| Formula | Symmetry | Case | Theory | Remark | Result | lab value |
|---|---|---|---|---|---|---|
| C4H9As7 | P21/m | - | r2SCAN+D3(BJ) | - | lattice constant a 9.404 Å; lattice constant b 5.797 Å; lattice constant c 11.20 Å; density 3.171 g/cm³; mean distance to the nearest neighbour 1.464 Å; β of the conventional cell 93.78 ° | - |
| LiNbRhTl | F-43m | - | DFT (LDA) | - | mean electron mass 0.34 m_e | - |
| Zr6ZnBi2 | P-62m | - | SOGGA11 | - | volume 23.4 Å³/atom | - |
| ordered TiTa1.5Nb1.5 | Immm | - | DFT (PBEsol) | - | volume 17.3 Å³/atom | - |
| NiBiF5 | C2/c | spins up-down-up-down | hybrid DFT (HSE06) | - | net moment 0.00 μB/atom | - |
| Ga4AlB3N8 | Pmm2 | - | hybrid DFT (HSE06) | - | computed band gap 4.12 eV | - |
| CsSrCO3F | P-6m2 | ε_biax = -1% in the (11-20) plane | GLLB-SC | - | mean electron mass 0.55 m_e | - |
| ordered Mg0.25Zn0.75Te | P-43m | - | HISS | - | computed smallest direct gap 2.689 eV; hole mass (harmonic mean over directions) 0.283 m_e; shear modulus (Hill average) 22.10 GPa; Young's modulus (Hill average) 57.46 GPa; elastic constant C11 67.36 GPa; elastic constant C12 38.24 GPa | Mg0.25Zn0.75Te (alloy, F-43m): band gap 2.4 eV (UV-vis-NIR transmittance) |
| TiNb2MoO6 | R3 | - | PBEsol+DMFT | - | largest lasting moment of a d shell in the paramagnet 0.762 μB; largest instantaneous moment of a d shell 1.639 μB | - |
| chromium sulfide chloride | Pmmn | ε_biax = -1% in the (001) plane | rev-vdW-DF2 | - | mean in-plane stress, positive in tension -1.519 GPa | - |
| Li2PbMnCl6 | P-1 | uud spin arrangement | DFT (PBEsol) | - | largest spin moment on one atom 4.277 μB; energy relative to the parallel start -3.800 meV per Mn atom | - |
| Tl2VCl5Br | I4mm | - | DFT (PBEsol) | - | density of states within about 0.2 eV of the Fermi level 0.650 states/eV per atom; spin polarisation near the Fermi level 100 %; largest spin moment on one atom 1.018 μB | - |
| Ag2AuSb4 | C2/m | ε_biax = -1% in the (001) plane | DFT (r2SCAN) | - | lattice constant a 7.734 Å; lattice constant b 4.511 Å; lattice constant c 10.30 Å; density 8.539 g/cm³; mean distance to the nearest neighbour 2.852 Å; shortest distance from Au to its first shell of neighbours 2.826 Å | - |
| Al2SeSCl2 | Pm | - | TASK | doubtful | hole mass (harmonic mean over directions) 0.945 m_e | - |
| SiS2 | Pa-3 | - | HSE06+D3(BJ) | doubtful: it includes the strain energy of another functional's geometry | energy relative to the I4/mcm structure 424.1 meV/atom | - |
| PtCo3Al4 | P4/mmm | - | optB88-vdW | - | energy of formation -0.69 eV/atom | - |